| compound | space group | system | functional | remark | result | measured |
|---|---|---|---|---|---|---|
| Mg2LaTaO6 | C2/m | - | PBEsol | - | lowest zone-center optical phonon frequency (negative if imaginary) -118.1 cm-1; average ε$_∞$ 4.234; static refractive index n(0) averaged over directions 2.058 | - |
| ReFePd | P3m1 | - | PET-OMat-S (machine-learned potential) | not the ground state | lowest zone-center optical phonon frequency (negative if imaginary) 73.15 cm-1 | - |
| PdSe2Br2Cl4 | P-1 | at 4 GPa | HSE06+D3 | - | lowest zone-center optical phonon frequency (negative if imaginary) 48.83 cm-1 | - |
| ordered Cs$_{0.5}$Rb$_{0.5}$H | R3m | - | PBEsol+D4 | - | lowest zone-center optical phonon frequency (negative if imaginary) 45.78 cm-1; average ε$_∞$ 3.258; static refractive index n(0) averaged over directions 1.805; optical anisotropy Δn (n$_e$ − n$_o$) 0.037 | - |
| La$_3$As$_2$Bi | P-3m1 | - | HSE06 | - | lowest zone-center optical phonon frequency (negative if imaginary) 69.34 cm-1 | - |
| NaRbTe | F-43m | - | PBEsol | doubtful | lowest zone-center optical phonon frequency (negative if imaginary) 100.8 cm-1 | - |
| AgHS | Aem2 | +1.5% biaxial strain in the (100) plane | rVV10 | - | lowest zone-center optical phonon frequency (negative if imaginary) 45.32 cm-1 | - |
| AgPtAs | F-43m | - | HSE03+SOC | - | lowest zone-center optical phonon frequency (negative if imaginary) 128.2 cm-1 | - |
| NbSe$_2$ | P6$_3$/mmc | - | GFN1-xTB (tight binding) | - | lowest zone-center optical phonon frequency (negative if imaginary) 26.01 cm-1 | - |
| WO3 | P4/nmm | - | vdW-DF3-opt1 | - | lowest zone-center optical phonon frequency (negative if imaginary) -158.7 cm-1 | - |
| VCu | P4/nmm | under 16 GPa | HSE06 | - | lowest zone-center optical phonon frequency (negative if imaginary) 122.1 cm-1 | - |
| Pd$_4$ZnGaP | P4/mmm | - | PET-OMat-S (machine-learned potential) | - | lowest zone-center optical phonon frequency (negative if imaginary) 67.23 cm-1 | - |
| RbKSb2S4 | C2 | ε_biax = +1.6% in the (001) plane | HSE06 | - | lowest zone-center optical phonon frequency (negative if imaginary) 41.70 cm-1 | - |
| CsGeO$_6$I | P312 | - | r²SCAN | - | lowest zone-center optical phonon frequency (negative if imaginary) 53.74 cm-1 | - |
| ZnSc$_2$O | R3m | - | SevenNet-l3i5 (machine-learned potential) | - | lowest zone-center optical phonon frequency (negative if imaginary) 119.2 cm-1 | - |
| Nb$_5$Mo | Cmmm | uniaxial strain ε = -1.2% along [010] | HSE06 | doubtful: differences from other cells or methods may come from unequal k-meshes, smearings or other settings | lowest zone-center optical phonon frequency (negative if imaginary) 118.8 cm-1 | - |
| In$_3$Al$_4$P$_7$ | R3m | using the In$_3$Al$_4$As$_7$ cell parameters | r²SCAN | - | lowest zone-center optical phonon frequency (negative if imaginary) 40.01 cm-1 | - |
| Zr$_4$Ga$_2$CN | P-3m1 | - | PBEsol | - | lowest zone-center optical phonon frequency (negative if imaginary) 71.60 cm-1; e-ph resistivity at 300 K (I ∥ ab) 25.48 uOhm cm; c-axis electron-phonon resistivity at 300 K 49.39 uOhm cm; electron-phonon mass enhancement parameter λ 0.321; electron mean free path λ (300 K) 8.399 nm | - |
| Nb3Ni2 | I4/mmm | on the lattice of Nb3Pd2 | PET-OMat-S (machine-learned potential) | - | lowest zone-center optical phonon frequency (negative if imaginary) 81.77 cm-1 | - |
| RuIn3 | P42/mnm | +1.2% biaxial strain in the (110) plane | r²SCAN | - | lowest zone-center optical phonon frequency (negative if imaginary) 46.87 cm-1; directionally averaged lattice thermal conductivity κ$_L$ at 300 K 3.589 W m⁻¹ K⁻¹; 300 K lattice thermal conductivity (LTC) transverse to the c axis 3.774 W m⁻¹ K⁻¹; κ$_L$ along the c axis at 300 K 3.218 W m⁻¹ K⁻¹; orientation-averaged phonon thermal conductivity at 300 K for isotopically pure material 3.601 W m⁻¹ K⁻¹ | unstrained RuIn3 (P42/mnm): thermal conductivity = 5.5 W/(m K) (300 K, less the electrons' part, lattice part) |
| NiAlGe | F-43m | at 4 GPa | N12 | - | lowest zone-center optical phonon frequency (negative if imaginary) 229.3 cm-1 | - |
| Mo$_3$Ir$_2$Cu$_3$ | Amm2 | - | PBEsol | - | lowest zone-center optical phonon frequency (negative if imaginary) 78.87 cm-1 | - |
| YAu2As2 | P-3m1 | - | HSE06 | - | lowest zone-center optical phonon frequency (negative if imaginary) 48.05 cm-1 | - |
| FeAl$_3$ | P4$_2$/mnm | - | r²SCAN | - | lowest zone-center optical phonon frequency (negative if imaginary) 109.3 cm-1 | - |
| Rh2O3(II)-type Al$_2$O$_3$ | - | - | r²SCAN | - | lowest zone-center optical phonon frequency (negative if imaginary) 214.4 cm-1; average ε$_∞$ 3.184; static refractive index n(0) averaged over directions 1.784 | Al2O3 (phase not stated): electronic permittivity = 3.1 (square of refractive index), refractive index = 1.76 (mean index) |
| ordered Ru$_2$Ge$_{0.5}$Si$_{0.5}$ | P4/mmm | - | MACE-MPA-0 (machine-learned potential) | - | lowest zone-center optical phonon frequency (negative if imaginary) 46.54 cm-1 | - |
| MgGa$_2$GeO$_6$ | R3 | using the MgGa$_2$SnO$_6$ cell parameters | r²SCAN | - | lowest zone-center optical phonon frequency (negative if imaginary) 146.4 cm-1; average ε$_∞$ 3.924; static refractive index n(0) averaged over directions 1.981; optical anisotropy Δn (n$_e$ − n$_o$) -0.032 | - |
| Sc$_4$InGaN$_6$ | C2/m | - | r²SCAN | - | lowest zone-center optical phonon frequency (negative if imaginary) 106.9 cm-1 | - |
| SrAg$_2$Sn$_3$ | P6/mmm | - | MACE-MPA-0 (machine-learned potential) | - | lowest zone-center optical phonon frequency (negative if imaginary) -26.88 cm-1 | - |
| Y$_6$AlGaSe$_4$ | C2/m | +1% biaxial strain parallel to (001) | r²SCAN | - | lowest zone-center optical phonon frequency (negative if imaginary) 84.79 cm-1 | - |
| TaTiW$_2$ | Imm2 | - | MACE-MPA-0 (machine-learned potential) | - | lowest zone-center optical phonon frequency (negative if imaginary) 126.1 cm-1 | - |
| Cu3Au-type PtNi$_3$ | - | - | LDA | - | lowest zone-center optical phonon frequency (negative if imaginary) 162.8 cm-1 | - |